DFT results

Task: estimate the GGA-PBEsol result for NaO₃Br in P2₁3.
Answer: cell parameter a 6.673 Å, crystallographic density D_x 3.373 g/cm^3, mean nearest-neighbour (NN) spacing 1.826 Å and avg. distance from Br to its 3 NNs 1.682 Å
In experiments on it, a = 6.707 Å (diffraction) and the density is 3.34 g/cm³ (290.7 K).